{"formula": "orthorhombic intermetallic VRu2", "sg": "Immm, No. 71", "case": "+1.6% biaxial strain in the (100) plane", "xc": "MACE-MPA-0 (machine-learned potential)", "atomic volume [Å³/atom]": 14.0}
{"formula": "monoclinic intermetallic V3Zn6Al2Ga", "sg": "C2/m, No. 12", "case": "-1.5% biaxial strain in the (001) plane", "xc": "r²SCAN", "atomic volume [Å³/atom]": 13.4}
{"formula": "tetragonal intermetallic ZrCo2Al", "sg": "I4/mmm, No. 139", "xc": "PET-OMat-S (machine-learned potential)", "atomic volume [Å³/atom]": 13.9}
{"formula": "orthorhombic tungsten niobium carbide W4NbC5", "sg": "Amm2, No. 38", "xc": "r2SCAN+SOC", "atomic volume [Å³/atom]": 10.6}
{"formula": "Cu3ScAl2O6", "sg": "C2/m", "xc": "GGA-PBEsol", "atomic volume [Å³/atom]": 10.8}
{"formula": "Al2PSb", "sg": "R3m", "case": "at 1 GPa", "xc": "PET-OMAD-S (machine-learned potential)", "atomic volume [Å³/atom]": 24.1}
{"formula": "monoclinic strontium aluminum sulfide SrAl4S7", "sg": "C2/c, No. 15", "xc": "GGA-PBEsol", "atomic volume [Å³/atom]": 23.9}
{"formula": "Zn2VO4", "sg": "Fd-3m", "xc": "r²SCAN", "atomic volume [Å³/atom]": 10.5}
{"formula": "Ti3MoRu2", "sg": "P4/mmm", "xc": "PET-OMat-S (machine-learned potential)", "atomic volume [Å³/atom]": 15.0}
{"formula": "tetragonal Rb2SeBr4", "sg": "I4/mmm, No. 139", "case": "+1% biaxial strain in the (110) plane", "xc": "r²SCAN", "atomic volume [Å³/atom]": 38.9}
{"formula": "orthorhombic In4NP3", "sg": "Pmm2, No. 25", "xc": "r²SCAN", "atomic volume [Å³/atom]": 22.8}
{"formula": "orthorhombic CuAlO2 (copper aluminum oxide)", "sg": "Pna21, No. 33", "xc": "r²SCAN", "atomic volume [Å³/atom]": 11.0, "lab value": "CuAlO2 (R-3m): volume 10.04 Å³/atom (diffraction)"}
{"formula": "monoclinic calcium gallium hydride CaGaH5", "sg": "P21, No. 4", "case": "+2% biaxial strain in the (001) plane", "xc": "GGA-PBEsol", "atomic volume [Å³/atom]": 10.3}
{"formula": "hexagonal hafnium aluminum tin carbide Hf4AlSnC2", "sg": "P-6m2, No. 187", "xc": "r²SCAN", "atomic volume [Å³/atom]": 16.9}
{"formula": "orthorhombic intermetallic VCuPd2", "sg": "F222, No. 22", "xc": "MACE-MPA-0 (machine-learned potential)", "atomic volume [Å³/atom]": 14.0}
{"formula": "tetragonal intermetallic ZrTi2AgIn2", "sg": "I4/mmm, No. 139", "xc": "PET-OMat-S (machine-learned potential)", "atomic volume [Å³/atom]": 19.6}
{"formula": "orthorhombic RbHS (rubidium hydrosulfide)", "sg": "Cmcm, No. 63", "case": "at 3 GPa, started as Ama2", "xc": "GGA-PBEsol", "atomic volume [Å³/atom]": 20.8}
{"formula": "monoclinic Mo3S3Se2Te", "sg": "Cm, No. 8", "xc": "vdW-DF3-opt1", "atomic volume [Å³/atom]": 19.8}
{"formula": "rhombohedral BSe (boron monoselenide)", "sg": "R3m, No. 160", "xc": "vdW-DF-cx", "atomic volume [Å³/atom]": 16.4}
{"formula": "ZrWSi", "sg": "Ima2", "xc": "PET-MAD-S 1.6 (machine-learned potential)", "atomic volume [Å³/atom]": 16.5}
{"formula": "orthorhombic V (vanadium)", "sg": "Fddd, No. 70", "xc": "GGA-PBEsol", "atomic volume [Å³/atom]": 13.1, "lab value": "V (Im-3m): volume 13.78 Å³/atom (diffraction)"}
{"formula": "tetragonal intermetallic BaPtGa3", "sg": "I4mm, No. 107", "xc": "DFT-LDA", "atomic volume [Å³/atom]": 20.8}
{"formula": "WC-type ZrSe", "xc": "HISS", "atomic volume [Å³/atom]": 19.7}
{"formula": "orthorhombic Li2VI3F", "sg": "Immm, No. 71", "xc": "GGA-PBEsol", "atomic volume [Å³/atom]": 25.2}
{"formula": "tetragonal scandium niobium silicide ScNb2Si", "sg": "P4/mmm, No. 123", "xc": "BEEF-vdW", "atomic volume [Å³/atom]": 17.5}
{"formula": "trigonal In5AlN3P3", "sg": "P3m1, No. 156", "xc": "HSE", "atomic volume [Å³/atom]": 19.3}
{"formula": "orthorhombic intermetallic Ag2ZnGa", "sg": "Cmmm, No. 65", "xc": "BEEF-vdW", "atomic volume [Å³/atom]": 17.7}
{"formula": "tetragonal intermetallic Ag2CuAl", "sg": "P4/mmm, No. 123", "xc": "r²SCAN", "atomic volume [Å³/atom]": 15.1}
{"formula": "Cu4Sn", "sg": "I4/m", "case": "-0.8% biaxial strain in the (001) plane", "xc": "HSE", "atomic volume [Å³/atom]": 13.8}
{"formula": "hexagonal KF2H", "sg": "P63/mmc, No. 194", "xc": "PET-MAD-S 1.6 (machine-learned potential)", "atomic volume [Å³/atom]": 16.9, "lab value": "KF2H (I4/mcm): volume 13.68 Å³/atom (diffraction)"}
{"formula": "Cs4AgI3", "sg": "Cmmm", "xc": "DFT-LDA", "atomic volume [Å³/atom]": 51.6}
{"formula": "rhombohedral barium palladium silicide BaPdSi2", "sg": "R-3m, No. 166", "xc": "SOGGA11", "atomic volume [Å³/atom]": 23.3}